When unstrained ZrGeO4 (I41/a) is measured, the volume is 10.41 Å³/atom (diffraction). Calculations on ZrGeO4 [Cmmm] (biaxially strained by -1.5% in the (001) plane) with rigid-ion Morse (force field) yield a volume of 11 Å³/atom.
With r²SCAN, we obtain for Hf2RhAu [P4/mmm] a volume of 18 Å³/atom.
Calculations on MgLaRhSi2 [I-4m2] with HSE06 yield a density of states within about 0.2 eV of the Fermi level of 0.288 states/eV per atom.
Calculations on Ag2SnSSe2 [Cmc2_1] with PET-OMat-S (machine-learned potential) yield a volume of 27 Å³/atom.
Calculations on CaZrN2 [R-3m] with HSE06 yield a theoretical band gap of 1.4 eV.
Calculations on CdZn3SiO6 [R3m] with PBEsol yield a volume of 11 Å³/atom.
In experiments on ZnSe (F-43m), the band gap is 2.82 eV. Calculations on ZnSe [R3m] with LC-ωPBE yield a theoretical band gap of 7.2 eV.
With r²SCAN, we obtain for CdAg [R-3m] a density of states within about 0.2 eV of the Fermi level of 0.271 states/eV per atom, a Drude plasma energy (mean over directions) of 9.013 eV, a Drude plasma energy (in the basal plane) of 9.028 eV, a Drude plasma energy (along c) of 8.983 eV, a resistivity times mean free path, ρλ (mean over directions) of 9.205 10⁻¹⁶ Ω m² and a resistivity times mean free path, ρλ (in the basal plane) of 9.055 10⁻¹⁶ Ω m².